r2SCAN meta-GGA run on RbCuTiSeS2 (P21/m) finished: electron band mass = 1.50 mₑ
HSE06 hybrid DFT run on SrZnO2 (R-3m) finished: calculated bandgap = 3.9 eV; vs experimental value: SrZnO2 (Pnma): band gap 3.95 eV (nanostructure, optical absorption edge)
r2SCAN meta-GGA run on ZnNb6S8 (P-3) finished: G = 61.9 GPa, modulus of elasticity = 152 GPa, Poisson ratio = 0.23, crystallographic density Dx = 5.38 g/cm3, bulk modulus −V(∂P/∂V) = 91.5 GPa, universal anisotropy index (5G_V/GR + KV/KR − 6) = 0.21
r2SCAN meta-GGA run on Pd8In2Se (Immm) finished: selenium 4p occupation number per atom = 4.2, EF-referenced center of mass of the occupied Se 4p partial DOS = -5.52 eV
r2SCAN meta-GGA run on Sc4Pd2AgIn (R-3m) finished: volume = 19 A^3/atom
r2SCAN meta-GGA run on Li3Ni2H7 (I4/mmm) finished: ρλ along the worst axis = 191 ×10⁻¹⁶ Ω m²
r2SCAN meta-GGA run on CaAg2SnS4 (I222) finished: ΔEf = -0.8 eV/atom
r2SCAN+rVV10 run on C16H14CdO7 (P-1) finished: me* (17° from [1−10]) = 3.4 mₑ, me* at 18° from a = 11 mₑ